Calculated properties

Calculations on Si2CGe (I-42d, tetragonal) ((001) plane strained biaxially by +1%) with DFT-LDA yield a volume of 14.6 A^3/atom.

Calculations on rhombohedral double perovskite Ba2BiTaO6 with SevenNet-l3i5 (machine-learned potential) yield a volume of 16.2 A^3/atom.

With DFT (PBEsol), we obtain for HfZrO4 (I41/a) a calculated lowest direct band-gap energy E_dir of 4.275 eV.

With DFT (PBEsol), we obtain for ZrRh (Pm-3m, cubic) a calculated band gap of 0.00 eV. Experimentally, ZrRh (phase not stated) has a band gap of 0 eV (a metal, no gap).

With MACE-MPA-0+D3(BJ) (machine-learned potential), we obtain for Ba2SeI2 (Ibam, orthorhombic) (remark: without LO-TO splitting) a highest-frequency Γ mode without LO–TO splitting of 170 cm⁻¹.

Calculations on Ti2AlO4 (Fd-3m) (at 6 GPa) with DFT (PBEsol) yield a volume of 9.8 A^3/atom.

With WC, we obtain for a freestanding sheet of GeBiSbSe4 an E_vac − E_VBM of 5.56 eV.

Calculations on tetragonal PbTiO3 (P4mm) with DFT-LDA yield a volume of 12.1 A^3/atom. As measured, it has a volume of 12.63 Å³/atom (diffraction).